Calculated properties

C8H5ClN4 [P-1] (at 4.5 GPa) was studied in r2SCAN+D3(BJ), where its calculated lowest direct bandgap equals 2.693 eV.
Within PET-OMat-S (machine-learned potential), W2Au [C2/m] is found to have an E_f of 0.35 eV per atom.
Within BEEF-vdW, V5NiGe4 [Pm] is found to have an electronic density of states near the Fermi level (within about 0.2 eV) of 0.752 states/eV per atom.
Ru2Cu7Al3 [I-4m2] (+3% biaxial strain in the (001) plane) was studied in DFT-PBEsol, where its total magnetic moment per atom equals 0.00 μB/atom.
TaNbC2 [P-6m2] (at 20 GPa) was studied in optB88-vdW, where its electronic density of states near the Fermi level (within about 0.2 eV) equals 0.380 states/eV per atom and its avg. Fermi velocity vF equals 4.648 10⁵ m/s.
h-ditungsten trinitride (+1.2% uniaxial strain along [0001]) was studied in r2SCAN+D3(BJ), where its V/N equals 11.2 Å^3/atom.
alpha-boron was studied in DFT-r2SCAN, where its V/N equals 7.2 Å^3/atom. In experiments on it, the volume is 7.32 Å³/atom (diffraction).
Within GAM, V2Co3Ni3 [Pmmm] (remark: doubtful) is found to have a total magnetic moment per atom of 0.09 μB/atom.
Within DFT-HSE06, CsSnPBr6 [P312] is found to have an E_f of -0.83 eV per atom.
BaPbTeO6 [P312] was studied in DFT-HSE06, where its calculated VBM–CBM gap equals 3.46 eV.
Pb7STe6 [C2/m] was studied in DFT-r2SCAN, where its harmonic mean of the directional hole effective masses equals 0.138 m0.
In2Al2Ga2Te5Se [Cm] (+1.5% uniaxial strain along [010]) was studied in r2SCAN+D3(BJ), where its V/N equals 31.9 Å^3/atom.
C16H11BrO [P1] was studied in DFT (LDA) (remark: doubtful: it includes the strain energy of another functional's geometry), where its E_f equals -0.09 eV per atom.
Within DFT-PBEsol, MgCd2F6 [P-31m] is found to have an E_f of -2.54 eV per atom.
La2Mn2O5 [Pbam] (+3% shear strain between [001] and [010]) was studied in DFT-PBEsol, where its total magnetic moment per atom equals 0.80 μB/atom.
Within DFT-PBEsol, L10 CoPt [P4/mmm] (-2.25% biaxial strain in the (001) plane, other dimensions held) (remark: doubtful) is found to have a strain energy of 26.09 meV/atom.
Within DFT (LDA), CuPbF6 [P3] is found to have an electronic density of states near the Fermi level (within about 0.4 eV) of 0.466 states/eV per atom and a largest on-site spin moment of 0.003 μ_B.
In3GaSe3S [R3m] was studied in rev-vdW-DF2, where its calculated VBM–CBM gap equals 0.25 eV.
As3Te2S2 [C2/m] was studied in DFT-PBEsol, where its volumetric mass density equals 5.235 g/cm^3, its mean NN distance equals 2.552 Å, its lattice constant a equals 14.31 Å, its cell length b equals 3.939 Å, its lattice parameter c equals 6.379 Å and its angle between the a and c axes of the conventional cell equals 106.2 deg.
Cu3FeS4 [I-42m] was studied in DFT-r2SCAN, where its V/N equals 17.6 Å^3/atom.
Within DFT-r2SCAN, Cr2Pd3Pt3 [Fmmm] (no spin) is found to have a calculated VBM–CBM gap of 0.00 eV.
Within DFT-r2SCAN, In4AsSb3 [Pmm2] is found to have a ΔE vs. I-42m order of 2.022 meV/atom.
TlAlPo2 [I4/mcm] was studied in DFT-PBEsol, where its V/N equals 31.6 Å^3/atom.
Ta6VRu [I4/mmm] was studied in PET-MAD-S 1.6 (machine-learned potential), where its G_VRH equals 75.42 GPa, its VRH Young's modulus equals 196.1 GPa, its single-crystal elastic constant C11 equals 266.4 GPa, its single-crystal elastic constant C12 equals 123.7 GPa, its single-crystal elastic constant C13 equals 111.0 GPa and its single-crystal elastic constant C33 equals 248.6 GPa.
SmNiRuGe2 [I-4m2] was studied in DFT-PBEsol, where its V/N equals 17.0 Å^3/atom.
PbHg3S2Se2 [Fmm2] was studied in DFT (LDA), where its harmonic mean of the directional hole effective masses equals 0.959 m0.
Within DFT-r2SCAN, Al7AsSb6 [I-4m2] is found to have an effective mass of electrons of 0.25 m0.
Within MS2, HgGaAlSe3Te [P1] is found to have a calculated VBM–CBM gap of 1.55 eV.
Within PET-OMAD-S (machine-learned potential), Ni3Sn4 [C2/m] (+1.5% shear strain between [001] and [010]) is found to have a strain energy of 0.674 meV/atom and a tangential stress of 0.803 GPa.
beta-SrGeP2O8 (+2.4% biaxial strain in the (001) plane) was studied in SevenNet-l3i5 (machine-learned potential), where its V/N equals 13.2 Å^3/atom. When unstrained SrGeP2O8 (C2/c) is measured, the volume is 12.17 Å³/atom (293 K, diffraction).
Sb2As2Te3 [Pm] was studied in r2SCAN+D3(BJ), where its calculated VBM–CBM gap equals 0.00 eV.
Within DFT-HSE06, TiAg2Al [Fm-3m] is found to have a calculated VBM–CBM gap of 0.00 eV.